HSE06 gives Ti3AuN (space group No. 221) (+2% biaxial strain in the (001) plane) an electronic DOS in a window of about ±0.2 eV centered on the Fermi energy of 0.357 states/eV per atom, a DOS spin polarization near E_F of 29.83 %, a largest on-site spin moment of 0.462 μB, an E(ε) − E(0) of -10.47 meV/atom and an average in-plane stress (tensile positive) of 3.975 GPa.
r2SCAN+D3(BJ)-ATM predicts that CuPd2In (space group No. 225) (on the lattice of HfPd2In) has an electronic DOS in a window of about ±0.2 eV centered on the Fermi energy of 0.422 states/eV per atom and an avg. Fermi velocity v_F of 8.112 10⁵ m/s.
PBEsol predicts that Ni2PtAl3 (space group No. 65) has an electronic DOS in a window of about ±0.2 eV centered on the Fermi energy of 0.390 states/eV per atom.
PBEsol predicts that ruthenium aluminide (space group No. 198) (on the lattice of PtAl) has an electronic DOS in a window of about ±0.2 eV centered on the Fermi energy of 0.821 states/eV per atom.
HSE06 gives Y2CoPtB (space group P4/mmm) (+1.5% biaxial strain in the (110) plane) an electronic DOS in a window of about ±0.2 eV centered on the Fermi energy of 0.438 states/eV per atom, an E(ε) − E(0) of 5.797 meV/atom and an average in-plane stress (tensile positive) of 3.313 GPa.
rev-vdW-DF2 predicts that ScPt2Cu (space group No. 139) has an electronic DOS in a window of about ±0.2 eV centered on the Fermi energy of 0.346 states/eV per atom and an avg. Fermi velocity v_F of 6.185 10⁵ m/s.
r2SCAN+rVV10 predicts that HfNi4Au (space group No. 216) has an electronic DOS in a window of about ±0.2 eV centered on the Fermi energy of 0.592 states/eV per atom.
SCAN+rVV10 gives In4AlN2As3 (space group No. 160) an electronic DOS in a window of about ±0.2 eV centered on the Fermi energy of 0.100 states/eV per atom.
PBEsol+SOC gives HfTiS2Se2 (space group No. 12) an electronic DOS in a window of about ±0.2 eV centered on the Fermi energy of 0.140 states/eV per atom.
HSE06 gives Sc2SnSe (space group No. 166) an electronic DOS in a window of about ±0.2 eV centered on the Fermi energy of 0.629 states/eV per atom and an avg. Fermi velocity v_F of 3.397 10⁵ m/s.
HSE12s gives Pt2NiGa (space group No. 123) (+4.5% shear strain between [001] and [100]) (remark: doubtful: the cells may be in different spin or electronic states, so their differences needn't come from the stated change) an electronic DOS in a window of about ±0.2 eV centered on the Fermi energy of 0.205 states/eV per atom, a DOS spin polarization near E_F of -21.77 %, a largest on-site spin moment of 1.605 μB and an E(ε) − E(0) of -19.49 meV/atom.
HISS gives Nb2BSb (space group P63/mmc) (on the lattice of Nb2BAs) an electronic DOS in a window of about ±0.2 eV centered on the Fermi energy of 0.220 states/eV per atom.
WC predicts that Sc3AlN (space group No. 194) has an electronic DOS in a window of about ±0.2 eV centered on the Fermi energy of 0.868 states/eV per atom.
r2SCAN+SOC gives SrAu2Al (space group R-3m) an electronic DOS in a window of about ±0.2 eV centered on the Fermi energy of 0.385 states/eV per atom and an avg. Fermi velocity v_F of 7.749 10⁵ m/s.
N12 gives CuNiO2 (space group No. 12) (+0.5% biaxial strain in the (001) plane) an electronic DOS in a window of about ±0.2 eV centered on the Fermi energy of 0.316 states/eV per atom, an avg. Fermi velocity v_F of 2.428 10⁵ m/s, a DOS spin polarization near E_F of 89.94 %, a largest on-site spin moment of 1.055 μB, an E(ε) − E(0) of 0.244 meV/atom and an average in-plane stress (tensile positive) of 1.177 GPa.
HSE06 gives Ta6CuSn (space group No. 200) (remark: doubtful: the average over energy may be far from the value at the Fermi level itself, and can even change the other way) an electronic DOS in a window of about ±0.2 eV centered on the Fermi energy of 0.979 states/eV per atom.
PBEsol predicts that L12 VPd3 (+0.75% uniaxial strain along [111]) (remark: not the ground state) has an electronic DOS in a window of about ±0.2 eV centered on the Fermi energy of 1.148 states/eV per atom, an avg. Fermi velocity v_F of 2.215 10⁵ m/s, a DOS spin polarization near E_F of 89.81 %, a largest on-site spin moment of 1.319 μB, an E(ε) − E(0) of 0.791 meV/atom and a uniaxial stress (+ tensile, − compressive) of 2.337 GPa.
PBEsol predicts that In4SbN3 (space group Pm-3m) has an electronic DOS in a window of about ±0.2 eV centered on the Fermi energy of 0.451 states/eV per atom.
LDA gives Ru2Cu2Co (space group No. 71) (on the lattice of Ru2Rh2Co) an electronic DOS in a window of about ±0.2 eV centered on the Fermi energy of 1.341 states/eV per atom, a DOS spin polarization near E_F of -10.71 % and a largest on-site spin moment of 0.940 μB.
r²SCAN predicts that NbZn (space group No. 11) has an electronic DOS in a window of about ±0.2 eV centered on the Fermi energy of 0.605 states/eV per atom, a free-carrier plasma energy averaged over all directions of 4.010 eV and a directionally averaged resistivity–mean free path product of 13.97 10⁻¹⁶ Ω m².
AM05 gives MoRu5Si4 (space group No. 123) (remark: doubtful) an electronic DOS in a window of about ±0.2 eV centered on the Fermi energy of 0.264 states/eV per atom.
HSE06 predicts that Sr2Ag3Al (space group No. 8) has an electronic DOS in a window of about ±0.2 eV centered on the Fermi energy of 0.503 states/eV per atom.
HSE06 gives NbPd2Al3 (space group No. 123) an electronic DOS in a window of about ±0.2 eV centered on the Fermi energy of 0.243 states/eV per atom.
r²SCAN predicts that MgPd5 (space group No. 65) (-1.2% biaxial strain in the (001) plane) has an electronic DOS in a window of about ±0.2 eV centered on the Fermi energy of 0.944 states/eV per atom, an E(ε) − E(0) of 2.013 meV/atom and an average in-plane stress (tensile positive) of -1.969 GPa.
SCAN predicts that Ca2Pd3Ge (space group No. 166) has an electronic DOS in a window of about ±0.2 eV centered on the Fermi energy of 0.305 states/eV per atom.
HSE06 predicts that Sr2BaAl (space group No. 99) (on the lattice of Sr2CaAl) has an electronic DOS in a window of about ±0.2 eV centered on the Fermi energy of 0.593 states/eV per atom and an avg. Fermi velocity v_F of 3.324 10⁵ m/s.
PBEsol+SOC predicts that Ca2PdZn2 (space group No. 71) has an electronic DOS in a window of about ±0.2 eV centered on the Fermi energy of 0.561 states/eV per atom.
rev-vdW-DF2 gives Pt3Zn (space group No. 65) an electronic DOS in a window of about ±0.2 eV centered on the Fermi energy of 0.720 states/eV per atom and an avg. Fermi velocity v_F of 5.064 10⁵ m/s.
SCAN predicts that Zr2CuZn6 (space group No. 191) has an electronic DOS in a window of about ±0.2 eV centered on the Fermi energy of 0.426 states/eV per atom.
When ScCo2Sn (Fm-3m) at ambient pressure is measured, the ordered moment is 0.55 μB (for Co, magnetization at 5 K). PBEsol gives ScCo2Sn (space group Fm-3m) (at 5 GPa) an electronic DOS in a window of about ±0.2 eV centered on the Fermi energy of 0.383 states/eV per atom, an avg. Fermi velocity v_F of 4.012 10⁵ m/s, a DOS spin polarization near E_F of 74.76 % and a largest on-site spin moment of 0.612 μB.
r²SCAN predicts that AuRh (space group P-6m2) has an electronic DOS in a window of about ±0.2 eV centered on the Fermi energy of 1.154 states/eV per atom, an avg. Fermi velocity v_F of 3.535 10⁵ m/s, a DOS spin polarization near E_F of -56.27 %, a largest on-site spin moment of 0.982 μB, a free-carrier plasma energy averaged over all directions of 6.273 eV and an ab-plane unscreened plasma frequency of 6.420 eV.
PBEsol predicts that ScTiAg2 (space group No. 51) (on the lattice of ScTiPt2) has an electronic DOS in a window of about ±0.2 eV centered on the Fermi energy of 0.970 states/eV per atom.